{"formula": "Ru2Te (ruthenium telluride)", "sg": "P63/mmc, No. 194", "xc": "SevenNet-l3i5 (machine-learned potential)", "remark": "without LO-TO splitting", "ω_max(Γ) [cm⁻¹]": 195}
{"formula": "KCuC2N2", "sg": "R-3m, No. 166", "xc": "DFT (PBEsol)", "remark": "without LO-TO splitting", "ω_max(Γ) [cm⁻¹]": 2186}
{"formula": "intermetallic Ni2InCuSn4", "sg": "P-3m1, No. 164", "xc": "hybrid DFT (HSE06)", "remark": "without LO-TO splitting", "ω_max(Γ) [cm⁻¹]": 220}
{"formula": "KScRu2O6 (potassium scandium ruthenium oxide)", "sg": "P4/mmm, No. 123", "xc": "SevenNet-l3i5 (machine-learned potential)", "remark": "without LO-TO splitting", "ω_max(Γ) [cm⁻¹]": 834}
{"formula": "CO2", "sg": "P42/mnm", "case": "at 4 GPa", "xc": "r2SCAN+D3(BJ)", "remark": "without LO-TO splitting", "ω_max(Γ) [cm⁻¹]": 2380, "experiment": "CO2 (alpha-CO2 (cubic), Pa-3): highest zone-centre phonon 2344 cm⁻¹ (film, 65 K, infrared transmission spectroscopy)"}
{"formula": "intermetallic Fe7Pb", "sg": "I4/mmm, No. 139", "xc": "PET-OMat-S (machine-learned potential)", "remark": "without LO-TO splitting", "ω_max(Γ) [cm⁻¹]": 271}
{"formula": "La3NbO7 (lanthanum niobium oxide)", "sg": "Pnma, No. 62", "case": "(100) biaxial strain, ε = +1.2%", "xc": "DFT (r2SCAN)", "remark": "without LO-TO splitting", "ω_max(Γ) [cm⁻¹]": 828}
{"formula": "CrMo2SiN2", "sg": "P4mm", "xc": "PET-OMat-S (machine-learned potential)", "remark": "without LO-TO splitting", "ω_max(Γ) [cm⁻¹]": 578}
{"formula": "Ga3PAs2", "sg": "I-4m2, No. 119", "xc": "PBEsol+D3", "remark": "without LO-TO splitting", "ω_max(Γ) [cm⁻¹]": 356}
{"formula": "intermetallic Ti4Au3", "sg": "I4/mmm, No. 139", "xc": "MACE-MPA-0 (machine-learned potential)", "remark": "without LO-TO splitting", "ω_max(Γ) [cm⁻¹]": 284}
{"formula": "intermetallic LaHg2Al", "sg": "Fm-3m, No. 225", "xc": "PET-MAD-S 1.6 (machine-learned potential)", "remark": "without LO-TO splitting", "ω_max(Γ) [cm⁻¹]": 148}
{"formula": "FeZn2Ag", "sg": "P4/mmm", "xc": "DFT (PBEsol)", "remark": "without LO-TO splitting", "ω_max(Γ) [cm⁻¹]": 251}
{"formula": "intermetallic Ca2MgAg4Ga3", "sg": "P-4m2, No. 115", "xc": "DFT (PBEsol)", "remark": "without LO-TO splitting", "ω_max(Γ) [cm⁻¹]": 235}
{"formula": "C6H4ClNO2", "sg": "P1, No. 1", "case": "pressure: 4 GPa", "xc": "r2SCAN+D3(BJ)", "remark": "without LO-TO splitting", "ω_max(Γ) [cm⁻¹]": 3249}
{"formula": "Sn2Hg2SeTe3", "sg": "I4/mmm", "xc": "PET-OMAD-S (machine-learned potential)", "remark": "without LO-TO splitting", "ω_max(Γ) [cm⁻¹]": 117}
{"formula": "intermetallic TiNb2Mo9", "sg": "Immm, No. 71", "xc": "DFT (PBEsol)", "remark": "without LO-TO splitting", "ω_max(Γ) [cm⁻¹]": 287}